Calculated properties

rhombohedral GaAlN2 [R-3m] by PBE → volume 9.1 Å³ per atom
orthorhombic MnInAl [Fmmm] by PET-OMat-S (machine-learned potential) → volume 18.4 Å³ per atom
cubic KHgCl3 [Pm-3m] by r²SCAN → volume 29.4 Å³ per atom
rhombohedral CdHgSeTe [R3m], (0001) biaxial strain, ε = +2% by PBE → volume 34.2 Å³ per atom
monoclinic CaSc2ZrO6 [P2_1/c] by PBEsol → volume 12.6 Å³ per atom
InGa2Sb3 [P3m1] by PBE → volume 32.2 Å³ per atom
tetragonal Cd2SSe [P-4m2], (001) biaxial strain, ε = -3.6% by PBE → volume 27.0 Å³ per atom
rock-salt YP by r²SCAN → volume 22.9 Å³ per atom [lab value: volume = 22.57 Å³/atom (diffraction)]
rhombohedral MgZn3HfO6 [R3m] by PBE → volume 12.2 Å³ per atom
monoclinic CuC5N3H4S [P2_1] by r2SCAN+rVV10 → volume 11.1 Å³ per atom [lab value: volume = 12.08 Å³/atom (293 K, diffraction)]
Ga3AlB2N6 [P-6m2] by PBE+D3(BJ) → volume 13.6 Å³ per atom
rhombohedral Ru2PdNi2Si10 [R3m] by r²SCAN → volume 14.3 Å³ per atom
Sr3Ca3Au2ZnHg [Amm2] by PET-OMAD-S (machine-learned potential) → volume 29.9 Å³ per atom
scheelite-type NaTcO4 by LDA → volume 12.5 Å³ per atom
tetragonal ZnCdO2 [P4/mmm] by PBEsol → volume 11.5 Å³ per atom
orthorhombic SnGe2C3 [Imm2] by PET-MAD-S 1.6 (machine-learned potential) → volume 13.2 Å³ per atom
tetragonal TaCo2Al [P4/mmm], FM spin arrangement by r²SCAN (remark: doubtful) → volume 13.1 Å³ per atom
monoclinic Re4S3Se3Te2 [Pm] by LDA → volume 19.4 Å³ per atom
Eu4Fe3C6 [R-3m] by PBE+U → volume 14.4 Å³ per atom
monoclinic PtPd2Ni5Si8 [Pm], (100) biaxial strain, ε = -4.5% by PBEsol → volume 12.4 Å³ per atom
SnCd2Se2Te [P3m1] by rev-vdW-DF2 → volume 26.0 Å³ per atom
monoclinic Si3CO8 [C2/m], at 4 GPa by MACE-MPA-0+D3(BJ) (machine-learned potential) → volume 7.7 Å³ per atom
monoclinic Mo3VSe4Te4 [Cm] by rev-vdW-DF2 → volume 22.7 Å³ per atom
monoclinic GeSi2C3 [Cm] by PBEsol → volume 12.7 Å³ per atom